Computed values

## GaPO$_3$Se in P1, triclinic
DFT-r2SCAN results
volume: 18 Å³ per atom

## Ca3Ta3VN8 in R-3m
DFT-r2SCAN results
volume: 12 Å³ per atom

## BaPdSi in P213
DFT-r2SCAN results
volume: 25 Å³ per atom

## InTa(PO$_4$)$_2$(SO$_4$) in Cc, monoclinic
DFT-r2SCAN results
volume: 15 Å³ per atom

## Li$_3$SrCuN$_2$ in I4$_1$md, tetragonal
DFT-r2SCAN results
volume: 14 Å³ per atom

## Sr3Pd4Sb4 in Immm
r²SCAN+rVV10 results
volume: 25 Å³ per atom

## LaSc$_2$Cu$_2$Ga$_2$ in R$\bar{3}$m, rhombohedral
DFT-r2SCAN results
volume: 20 Å³ per atom

## Ba2MgSbAs in Cmc21
r²SCAN+rVV10 results
volume: 35 Å³ per atom

## LaAu$_4$Zn$_2$ in I4/mmm, tetragonal
DFT-r2SCAN results
volume: 19 Å³ per atom

## Zr5GeBi2 in Pbam
DFT-r2SCAN results
volume: 23 Å³ per atom

## RhRuTaO$_6$ in P4$_2$nm, tetragonal
DFT-r2SCAN results
volume: 11 Å³ per atom

## Li$_4$CrTi$_3$S$_8$ in Cm, monoclinic
DFT-r2SCAN results
volume: 16 Å³ per atom

## Y$_3$Au$_4$Si$_4$ in Immm, orthorhombic
DFT-r2SCAN results
volume: 19 Å³ per atom

## SrSn3S4 in Pm
r²SCAN+rVV10 results
volume: 25 Å³ per atom

## MoNiIr in Imm2, orthorhombic
DFT-r2SCAN results
volume: 13 Å³ per atom

## YPd$_2$Au$_4$ in I4/mmm, tetragonal
DFT-r2SCAN results
volume: 18 Å³ per atom

## Fr2PoBr2Cl4 in I4/mmm
r²SCAN+rVV10 results
volume: 34 Å³ per atom

## Rb$_2$Al$_2$O(OH)$_6$ in Aea2, orthorhombic
DFT-r2SCAN results
volume: 12 Å³ per atom

## TiAlSi in Cmcm, orthorhombic
DFT-r2SCAN results
volume: 15 Å³ per atom

## MnSeAt in Pmmn, orthorhombic
r²SCAN+rVV10 results
volume: 29 Å³ per atom

## silica in Cmcm, orthorhombic
DFT-r2SCAN results
volume: 18 Å³ per atom
experimental value: SiO2 (P3121): volume = 12.56 Å³/atom (diffraction)

## Ce$_2$NBr$_3$ in I4$_1$/a, tetragonal
r²SCAN+U results
volume: 27 Å³ per atom
experimental value: volume = 26.93 Å³/atom (diffraction)

## TaMoPt$_6$ in Pmm2, orthorhombic
DFT-r2SCAN results
volume: 15 Å³ per atom

## Cu(PF$_6$)F in Imma, orthorhombic
DFT-r2SCAN results
volume: 13 Å³ per atom